{"formula": "Rb2PdF5", "sg": "P4/mmm", "xc": "r²SCAN+rVV10", "formation energy [eV per atom]": -2.38}
{"formula": "CsNaSe", "sg": "P4/nmm", "xc": "r²SCAN+rVV10", "volume [Å³ per atom]": 32.8, "experiment": "volume = 33.56 Å³/atom (diffraction)"}